DFT results

When RhNi3Ag2 (Amm2) is calculated with HSE06, the atomic volume is 14.3 Å^3/atom.
We ran MACE-MPA-0 (machine-learned potential) on GaAl3P3As (P3m1) and found that its atomic volume is 21.5 Å^3/atom.
When tetragonal CsO2 (I4/mmm) (-1.2% biaxial strain in the (001) plane) is calculated with PET-OMat-S (machine-learned potential), the atomic volume is 24.2 Å^3/atom. In the lab, unstrained CsO2 (I4/mmm) shows a volume of 24.55 Å³/atom (diffraction).
When barium gold aluminum arsenide (Ba₂Au₃Al₄As) (P4̄m2, #115) is calculated with HISS, the atomic volume is 22.6 Å^3/atom.
When LiCdInSe3 (Cm) (+1% biaxial strain in the (010) plane) is calculated with PBEsol, the atomic volume is 26.8 Å^3/atom.
We ran r²SCAN+D3(BJ) on beta-indium(II) selenide and found that its atomic volume is 29.7 Å^3/atom.
We ran r2SCAN on ordered In₀.₂₅Ga₀.₇₅N (Pmm2, #25) and found that its atomic volume is 12.4 Å^3/atom.
We ran rVV10 on V2Re2STe7 (P3m1) and found that its atomic volume is 25.6 Å^3/atom.
We ran HSE06+D3(BJ) on C₄H₁₀Se (P2₁, #4) (at a pressure of 3 GPa) and found that its atomic volume is 7.7 Å^3/atom.
When IrGa (P21/c) is calculated with HSE12s, the atomic volume is 14.0 Å^3/atom. Measurements on IrGa (Pm-3m) find a volume of 13.55 Å³/atom (diffraction).
We ran PBEsol on lanthanum nickel tin germanide (LaNiSnGe₂) (I4mm, #107) and found that its atomic volume is 20.0 Å^3/atom.
When Mn₆S₄SeTe (Cm, #8) is calculated with r2SCAN (remark: not the ground state), the atomic volume is 24.5 Å^3/atom.
We ran PET-OMAD-S (machine-learned potential) on wurtzite-derived Zn₂PN₃ (-1% isotropic strain within the (001) plane) and found that its atomic volume is 10.3 Å^3/atom.
When Al₄NP₂As (Pmm2, #25) is calculated with SevenNet-l3i5 (machine-learned potential), the atomic volume is 18.0 Å^3/atom.
We ran PBEsol on ordered SnS₀.₂Se₀.₈ (C2/m, #12) (at a pressure of 1.5 GPa) and found that its atomic volume is 25.1 Å^3/atom.
When TiNi4Au (F-43m) is calculated with OFR2, the atomic volume is 12.1 Å^3/atom.
We ran MACE-MPA-0 (machine-learned potential) on KScIn2Br6 (R3) (R3 order with 70% unlike pairs) and found that its atomic volume is 38.6 Å^3/atom.
We ran PET-OMat-S (machine-learned potential) on As₄GeS₈ (F4̄3m, #216) (at a pressure of 4.5 GPa) and found that its atomic volume is 21.3 Å^3/atom.
We ran PBEsol+D3(BJ) on ordered Ga₀.₅Al₀.₅P₀.₆₂₅As₀.₃₇₅ (Pmm2, #25) (at a pressure of 2 GPa) and found that its atomic volume is 20.5 Å^3/atom.
When Ti₆ZnSn intermetallic (P4/mmm, #123) (uniaxial [001] strain of -1%) is calculated with PBEsol, the atomic volume is 16.4 Å^3/atom.
We ran SevenNet-l3i5 (machine-learned potential) on PbBiSe2F (P4/nmm) and found that its atomic volume is 25.9 Å^3/atom.
When ZnTiF6 (Fm-3m) (at 4 GPa) is calculated with vdW-DF2, the atomic volume is 15.0 Å^3/atom.
When C15 YNi₂ is calculated with optPBE-vdW, the atomic volume is 15.6 Å^3/atom. When it is measured, the volume is 15.04 Å³/atom (diffraction).
We ran SevenNet-l3i5 (machine-learned potential) on TiCoAl intermetallic (P6̄2m, #189) and found that its atomic volume is 13.4 Å^3/atom.